First-principles data

At the DFT-r2SCAN level, a (001) thin film of In8Mg (roughly 10 Å in thickness, outermost In sites occupied by Al) shows a computed Eg of 0.00 eV.
According to DFT-PBEsol, Pt3RhNi2Al6 [I4mm] has a compression modulus of 181 GPa.
At the vdW-DF-cx level, neutral H_i in Ga2MnV3C2 [P3m1] (32-atom host supercell) shows a density of states within about 0.4 eV of the Fermi energy of 0.583 states/eV per atom, a spin polarization near the Fermi level of 2.42 % and a largest single-site spin moment (m_max) of 2.183 μ_B.
At the DFT-PBEsol level, Cu substituting for Ni in RhNiSi2 [P4mm] (1 in 8) shows a density of states within about 0.4 eV of the Fermi energy of 0.342 states/eV per atom.
According to DFT-r2SCAN, B_C (site 4 of 8) in ordered Hf0.625Ti0.375C [Cm] (1 out of 24) has an a-axis length of 5.566 Å, a length of lattice vector b of 3.213 Å, a c-axis lattice parameter of 20.98 Å, a doped-site bond distance d_avg, averaged over the 6 nearest neighbours of 2.338 Å and a lattice volume change on a per-atom basis of 0.387 %.
According to DFT-PBEsol, Ti3TaRu4 [P4/mmm] has a density of states within about 0.4 eV of the Fermi energy of 0.620 states/eV per atom.
According to optB86b-vdW, GaCu2AgSc4 [R-3m] has a density of states within about 0.4 eV of the Fermi energy of 0.866 states/eV per atom.
According to DFT-r2SCAN, the ordered Ta0.375Nb0.625 (1 1 0) surface [P4/mmm] (d_slab = 9.3 Å) has a density of states within about 0.2 eV of the Fermi energy of 1.290 states/eV per atom.
At the DFT-r2SCAN level, CuCo4Ti3 [R-3m] shows a density of states within about 0.4 eV of the Fermi energy of 0.728 states/eV per atom.
According to BLYP, S_O in Bi2Sr5O2 [P4/mmm] (1 out of 8) (remark: doubtful: it includes the strain energy of another functional's geometry) has a ΔE_sub of 1.80 eV.
According to SG4, neutral V_Mo (8-fold site) in MoWSTe3 [Pm] (relative to the pure elements, supercell of 24 atoms) (remark: doubtful: it includes the strain energy of another functional's geometry) has a defect formation enthalpy ΔHf of 2.70 eV.
At the PET-OMAD-S (machine-learned potential) level, LaAu3As2 [P-1] (remark: without LO-TO splitting) shows a maximum zone-center phonon frequency (no LO-TO splitting) of 202 cm^-1.
At the DFT-PBEsol level, Nb5TiC3 [R3] shows a density of states within about 0.4 eV of the Fermi energy of 0.612 states/eV per atom.
In the lab, VPO5 (Pnma) shows a volume of 11.87 Å³/atom (diffraction). At the DFT (LDA) level, vanadium oxyphosphate (VPO5) [P4/nmm] (remark: doubtful: it relaxed to a cell whose proportions differ from the given one's by over 8%) shows a volume per atom of 10.8 Å³/atom.
At the PET-MAD-S 1.6 (machine-learned potential) level, neutral V_Si in Ge5Si [R32] (Ge-rich limit, 48-atom supercell) shows a defect formation enthalpy ΔHf of 2.84 eV.
At the AM05 level, Pt substituting for Cu in AgCu2O4 [C2/c] (1 in 8) (remark: doubtful: it includes the strain energy of another functional's geometry) shows a ΔE_sub of -0.38 eV.
According to DFT-PBEsol, Ni_Si in ε-iron monosilicide (1 out of 16) (remark: doubtful) has a ΔE_sub of 2.21 eV.
According to DFT (LDA), the Al3Ag7 (1 1 0) surface [Pmm2] (d_slab = 7.1 Å) (remark: doubtful) has a density of states within about 0.2 eV of the Fermi energy of 0.410 states/eV per atom.
At the PET-OMat-S (machine-learned potential) level, CoRuMnV [F-43m] shows an isotropic shear modulus μ (Hill approximation) of 85.32 GPa, a Hill-averaged Young's modulus of 226.5 GPa, an elastic tensor component C11 of 302.1 GPa, an elastic tensor component C12 of 176.7 GPa, an elastic tensor component C44 of 104.9 GPa and a ν_VRH of 0.327.
At the DFT-r2SCAN level, neutral V_Ge in RuPdSrGe2 [I-4m2] (25-atom host supercell) shows an average nearest-neighbor outward relaxation at the defect site of -0.001 Å and a maximum atomic displacement in the host lattice of 0.125 Å.
At the DFT-r2SCAN level, Hf_Ni in epsilon-FeSi-type nickel monosilicide (1 out of 16) shows a ΔE_sub of 0.86 eV.
At the DFT-HSE06 level, HgCd3S3Se [Cm] shows a shortest interatomic distance of 2.545 Å.
At the TM level, neutral H_i in RuNb2Si2 [C2/m] (relative to the pure elements, supercell of 30 atoms) (remark: doubtful: it includes the strain energy of another functional's geometry) shows a defect formation enthalpy ΔHf of -0.43 eV.
At the PET-OMat-S (machine-learned potential) level, Bi substituting for Si in Si [Ia-3] (1 in 64) shows a ΔE_sub of 1.27 eV.